DFT results

[PBE+U] Li2CaCoF7 in Ima2: volume = 12.2 Å³/atom
[PET-OMat-S (machine-learned potential)] tetragonal TaWTe8 in P422: volume = 29.9 Å³/atom
[MACE-MPA-0 (machine-learned potential)] tetragonal YNbO4 (yttrium niobate) in P-4m2, under 3 GPa pressure: volume = 11.6 Å³/atom; vs observed: YNbO4 (C2/c) at ambient pressure: volume = 12.22 Å³/atom (diffraction)
[SevenNet-l3i5 (machine-learned potential)] HgZnO2 in P3m1: volume = 15.2 Å³/atom
[r2SCAN] tetragonal PbHgSSe in P4/mmm: volume = 25.3 Å³/atom
[LDA] cubic Pb2BiTaO6 in Fm-3m: volume = 14.9 Å³/atom
[vdW-DF-cx] hexagonal CoZnO2 in P-6m2: volume = 11.1 Å³/atom
[PBEsol] GaAl2Sb3 in I-4m2: volume = 29.1 Å³/atom
[LDA] orthorhombic WNbGe2Si2 in Amm2: volume = 14.5 Å³/atom
[Stillinger-Weber (force field)] orthorhombic Cd4S2TeSe in Pmm2, ordered, space group Pm, 62% unlike pairs: volume = 27.6 Å³/atom
[PBEsol] half-Heusler MgCuBi in F-43m, (110) plane strained biaxially by +2.25%: volume = 21.8 Å³/atom
[LDA] α-tin in Fd-3m, under 3 GPa pressure: volume = 32.1 Å³/atom; vs observed: Sn (Fd-3m) at ambient pressure: volume = 34.19 Å³/atom (diffraction)
[r2SCAN] trigonal MoHfC2 in P-3m1: volume = 11.9 Å³/atom
[PBEsol] rhombohedral Cs2LiScCl6 in R-3m, (10-10) plane strained biaxially by +2.4%: volume = 27.6 Å³/atom; vs observed: unstrained Cs2LiScCl6 (R-3m): volume = 27.66 Å³/atom (diffraction)
[PBE] monoclinic Ga8P7Sb in Cm, +4.5% strain applied along the [010] axis: volume = 22.4 Å³/atom
[RPBE] rhombohedral LiNiOS in R3m: volume = 12.1 Å³/atom